Calculated properties

cubic perovskite lead metastannate (Pm-3m, no. 221) by HSE06 → theoretical minimum vertical band gap 4.275 eV [experiment: PbSnO3 (Fd-3m): band gap = 2.8 eV (powder, UV-vis diffuse reflectance)]
CoPd₃Si₄ (Pm, no. 6) by PBEsol → density of states at the Fermi level 0.269 states/eV per atom
ordered Mg₀.₇₅Zn₀.₂₅O (Pm-3m, no. 221), [001], [110] shear strain component = +1.5% by r²SCAN (remark: without LO-TO splitting) → maximum zone-center phonon frequency (no LO-TO splitting) 533 cm^-1
AlC₃Ti₂W₂ (P3m1, no. 156), under biaxial strain of +1.5% in the (0001) plane, other dimensions fixed by PBE → density of states within about 0.4 eV of the Fermi energy 0.312 states/eV per atom, energy difference ΔE with respect to the unstrained lattice 8.926 meV per atom, mean biaxial stress (tension positive) 7.773 GPa
CsCl-type AuLi (Pm-3m, no. 221) by BLYP → density of states within about 0.2 eV of the Fermi energy 0.219 states/eV per atom, VRH shear modulus G 12.49 GPa, Hill Young's modulus E_H 34.30 GPa, C11 49.66 GPa, C12 42.72 GPa, C44 27.18 GPa
ordered Ta₀.₂Nb₀.₈N (Amm2, no. 38), under biaxial strain of +2.4% in the (010) plane, other dimensions fixed by PBEsol → nearest-neighbor distance averaged over all atoms 2.246 Å, shortest Ta–neighbor distance in the first coordination shell 2.241 Å, distance from tantalum to the furthest atom in its first coordination sphere 2.247 Å
La2FeAlO6 (P4/mmm) by r²SCAN (remark: doubtful) → maximum site-projected spin moment 3.926 μ_B
Ge₂IrNi₃Si₂ (Pm, no. 6), +1.5% biaxial strain parallel to (100) by PBEsol → average volume per atom 13.3 Å³ per atom